Formula, Symmetry, System, Method, Remark, Result, measured
calcium sulphide, Fm-3m, in the unit cell of SrS, HSE06@PBE, -, calculated Eg^dir 4.096 eV, "unstrained CaS (phase not stated): smallest direct gap 5.34 eV (2 K, at X)"
Cu3VO4, I-42m, at 6 GPa, GGA-PBE, -, unit-cell parameter a 4.527 Å; lattice parameter c 8.898 Å; crystal density 5.566 g/cc; mean distance to the closest neighbouring atom 1.862 Å; min. O–1NN distance 1.769 Å; longest O–neighbour distance in the first coordination sphere 1.769 Å, -
iron orthotantalate, Cmmm, -, DFT-LDA, not the ground state; doubtful: it includes the strain energy of another functional's geometry, structural energy difference relative to the P21/c form -8.11 meV/atom, -
zinc tin selenide Zn4SnSe5, R-3m, -, GGA-PBE, -, crystal density 6.179 g/cc; mean distance to the closest neighbouring atom 2.712 Å; unit-cell parameter a 3.886 Å; lattice parameter c 47.78 Å; average nearest-neighbor distance at the 6-coordinate Zn site 2.712 Å, -
Ni3Cu3Sn2, P-6m2, +1.5% shear strain between [11-20] and [1-100], PET-OMAD-S (machine-learned potential), -, strain energy 0.395 meV/atom; shear stress 0.653 GPa, -
HfZrS2Se2, Cm, +0.75% uniaxial strain along [001], GW (G₀W₀@PBE), -, calculated Eg^dir 1.206 eV, -
ordered Al0.5In0.5GaS3, R3, +2.4% (0001) biaxial strain, PET-OMat-S (machine-learned potential), -, volume per atom 20.1 Å3/atom, -
Mg2C2O3Se3, C2, -, RPBE, without LO-TO splitting, maximum zone-center phonon frequency (no LO-TO splitting) 1645 cm⁻¹, -
cubic double perovskite caesium silver indium bromide, -, -, r²SCAN, -, unit-cell parameter a 11.07 Å; crystal density 4.744 g/cc; mean distance to the closest neighbouring atom 2.956 Å, "a = 11 Å (cubic double perovskite, powder, XRD)"
VSe2, -, "sheet, on the lattice of NbSe2", r²SCAN, -, total magnetic moment per atom 0.36 μ_B/atom, -
Sr2LaTaO6, Pmm2, at 2 GPa, r²SCAN, -, unit-cell parameter a 3.992 Å; lattice constant b 7.754 Å; lattice parameter c 5.423 Å; crystal density 5.848 g/cc; mean distance to the closest neighbouring atom 2.098 Å; average nearest-neighbor distance at the 8-coordinate Sr site 2.776 Å, -
indium gallium phosphide InGa2P3, P3m1, -, PET-OMat-S+D3(BJ) (machine-learned potential), -, formation energy -0.30 eV atom⁻¹, -
Cd6ZnS7, I-4m2, -, Stillinger-Weber (force field), -, bulk elastic modulus 64 GPa, -
Rh-Co-Ni-Al compound RhCo3Ni4Al8, P4/mmm, under uniaxial strain of +2.4% in the [001] direction, GGA-PBE, -, DOS near EF (about ±0.4 eV) 0.489 states/eV per atom, -
RbGeBr2I, P4/mmm, -, PBE+D3(BJ), -, bulk elastic modulus 24 GPa, -
ordered YSc1.5In0.5N3, Cm, -2.4% (001) biaxial strain, GGA-PBE, -, calculated Eg^dir 0.508 eV, -
ordered Cd0.5Zn0.5O, P3m1, +4.5% (0001) biaxial strain, HSE, -, calculated Eg^dir 1.492 eV, -
KGeAsCl2, P-6m2, pressurized to 3 GPa, DFT-LDA, -, DOS near EF (about ±0.2 eV) 1.002 states/eV per atom, -
β-tin(II) selenide, Cmcm, -0.75% (010) biaxial strain, DFT-LDA, -, strain energy 0.992 meV/atom; mean in-plane stress (negative in compression) -0.926 GPa, -
Ca2TiSiO6, P4/mmm, "P4/mmm ordered phase, 33% dissimilar pairs", GGA-PBE, -, volume per atom 10.6 Å3/atom, Ca2TiSiO6 (Fm-3m): volume 10.17 Å³/atom (diffraction)
In3GaN4, P3m1, -1% biaxial strain in the (0001) plane, GGA-PBEsol, -, out-of-plane strain normal to (0001) 0.689 %, -
Pt3In, Pm-3m, on the lattice of Ag3In, GGA-PBEsol, without LO-TO splitting, maximum zone-center phonon frequency (no LO-TO splitting) 136 cm⁻¹, -
SnGeO4, C2/m, on the lattice of SnSiO4, r²SCAN, -, calculated energy gap 3.00 eV, -
niobium tungsten sulfide NbW3S8, -, "2D slab, +2.4% uniaxial strain along the shortest lattice vector", GGA-PBE, -, DOS near EF (about ±0.2 eV) 0.285 states/eV per atom, -